Calculated properties

V3GaC (Pm-3m) by HSE06 => calculated band gap 0.00 eV
Zn2HgTe3 (P1), +2.4% uniaxial strain along [001] by mBEEF => calculated band gap 0.21 eV
TaNb2WC4 (R3m), R3m order with 10% unlike pairs by HSE06 => calculated band gap 0.00 eV
TiV2Mo (Fm-3m) by HISS => calculated band gap 0.00 eV
Ga3AlNSb3 (Pmm2) by HSEsol => calculated band gap 0.00 eV
Sr2Rh2Ni (Immm) by PBEsol => calculated band gap 0.00 eV
MoP2 (Cmc2_1), uniaxially strained by +1.5% along [100] by TM => calculated band gap 0.00 eV [observed: unstrained MoP2 (orthorhombic Cmc21): band gap 0 eV (metallic, no gap)]
Hf5Au3 (P4/mmm), [110]–[001] shear strain: +1.5% by PBEsol => calculated band gap 0.00 eV
NaAlSiS4 (I-4) by HSE06 => calculated band gap 5.16 eV
Ba2HgSbBi (Cmc21) by HSE12 => calculated band gap 0.40 eV
GeSb6S10 (R-3m), at 1.5 gigapascals by B1WC => calculated band gap 0.73 eV
C6H18Cr2N12 (R-3), +0.8% uniaxial strain along [1-100] by HSE06 => calculated band gap 4.69 eV
HfTe5 (Cmcm) by HSE06+D3(BJ) => calculated band gap 0.00 eV [observed: band gap 0.03 eV (single crystal, Arrhenius fit of resistivity)]
V3Fe2Pt (P3m1), keeping the Mn3Fe2Pt lattice by SCAN => calculated band gap 0.00 eV
Mn2Co3Ni5 (P4/mmm), on the lattice of Mn2Pt3Ni5 by r2SCAN => calculated band gap 0.00 eV
ZrPtS4 (P2/m), uniaxially strained by -0.5% along [001] by GW (G₀W₀@HSE06) => calculated band gap 1.79 eV